InHf4C2Sb (space group P-6m2) was studied in PBEsol, where its atomic volume equals 17.1 Å3/atom.
The (110) facet of IrAu8 intermetallic (space group I4/mmm) (thickness t = 12.2 Å) was studied in LDA (remark: doubtful: it includes the strain energy of another functional's geometry), where its specific surface energy equals 1.66 J m-2.
Pt on the Ni site (Pt_Ni) in palladium cobalt nickel germanide PdCo2NiGe2 (space group P3m1) (1 out of 6) was studied in MACE-MPA-0 (machine-learned potential), where its energy of substitution equals -0.08 eV.
Within HISS, MnAsSe (space group P2_1/c) is found to have a computed energy band gap of 0.00 eV.
RuSn2 intermetallic (space group I4/mcm) was studied in PBEsol, where its bulk modulus B0 equals 137 GPa.
Within EV93, W substituting for Sc in Sc2IrCu (space group Fm-3m) (1 in 16) is found to have a near-Fermi-level density of states (DOS, window half-width ≈ 0.4 eV) of 0.634 states/eV per atom.
the Sc3SiTe2(010) surface (space group C2/m) (thickness t = 12.0 Å) was studied in PBEsol, where its specific surface energy equals 1.46 J m-2.
Within PBEsol, the melilite-type Nd2Be2SiO7(100) surface (thickness t = 3.7 Å) is found to have a specific surface energy of 1.20 J m-2.
Within PBEsol, W substituting for Ni in 2H-BaNiO3 (space group P63/mmc) (1 in 6) is found to have an energy of substitution of -4.67 eV.
The (001) surface of Rh2MoO6 (space group P42/mnm) (13.5 Å film) was studied in HISS (remark: doubtful: it includes the strain energy of another functional's geometry), where its specific surface energy equals 1.75 J m-2.
Within PBEsol+DMFT, NiLa2GeO6 (space group C2/m) (remark: not the ground state) is found to have a largest screened d-shell local moment in the paramagnetic phase of 1.855 μ_B and a max. instantaneous d moment of 1.898 μ_B.
Neutral Se on the Ga site (Se_Ga) (next to 1 Ga, 1 S and 2 Se) in a sheet of Ga2SeS (32 atoms per supercell, pure elements as reference) was studied in r2SCAN+D3(BJ)-ATM (remark: doubtful: it includes the strain energy of another functional's geometry), where its formation enthalpy equals 3.11 eV.
Measurements on Bi2Te2S (R-3m) find a band gap of 0.22 eV (polycrystal, from the Seebeck coefficient against temperature). Within HSE06+D3(BJ), tetradymite (Bi2Te2S) (space group R-3m) is found to have a computed widest band gap in the vicinity of the Fermi level of 0.546 eV and a computed energy gap between occupied and unoccupied states of 0.546 eV.
Within WC, the (010) facet of beryllium zinc sulfide BeZnS2 (space group Pmn2_1) (thickness t = 21.7 Å) (remark: doubtful: it includes the strain energy of another functional's geometry) is found to have a specific surface energy of 0.59 J m-2.
The (001) facet of platinum bismuth sulfide PtBiS (space group P2_13) (thickness t = 6.3 Å) was studied in HSE06, where its computed energy band gap equals 0.67 eV.
As measured, Co2TmB2C (phase not stated) has a saturation moment per atom of 0.75 μB (0.65 K, at 15 T). Co2TmB2C (space group I4/mmm) was studied in r2SCAN, where its total magnetic moment per atom equals 0.49 μB per atom.
The (110) surface of Ta2MoPd (space group P4/mmm) (4.6 Å film) was studied in r2SCAN, where its specific surface energy equals 2.27 J m-2.
Neutral O in an interstitial position (O_i) in Hf2Ti4In3 intermetallic (space group C2/m) (27 atoms per supercell, pure elements as reference) was studied in MS1 (remark: doubtful: it includes the strain energy of another functional's geometry), where its formation enthalpy equals -4.63 eV.
The (100) facet of RuRhNi2 intermetallic (space group I-4m2) (thickness t = 7.2 Å) was studied in r2SCAN, where its nearest-neighbor distance averaged over all atoms equals 2.485 Å, its film thickness t from the outermost nuclear positions equals 5.327 Å and its shortest interatomic contact equals 2.440 Å.
The (100) surface of La3PdGe3 (space group Imm2) (10.6 Å film) was studied in HSE06, where its computed energy band gap equals 0.00 eV.
Te on the Sn site (Te_Sn) (3-fold site) in tritin tetroxide (Sn3O4) (space group P2_1/c) (1 out of 12) was studied in TM (remark: doubtful: it includes the strain energy of another functional's geometry), where its energy of substitution equals 2.71 eV.
Ni on the In site (Ni_In) in ε-indium sulphide (1 out of 12) was studied in PBEsol+DMFT, where its largest screened d-shell local moment in the paramagnetic phase equals 0.777 μ_B and its max. instantaneous d moment equals 1.289 μ_B.
Neutral N on the P site (N_P) in In4N2PAs (space group P3m1) (32-atom supercell) was studied in HISS, where its near-Fermi-level density of states (DOS, window half-width ≈ 0.4 eV) equals 0.065 states/eV per atom.
Zr6NiSi5 (space group P-1) (far pair) was studied in LDA (remark: doubtful: it includes the strain energy of another functional's geometry), where its pair association energy (negative favors association) equals 0.098 eV.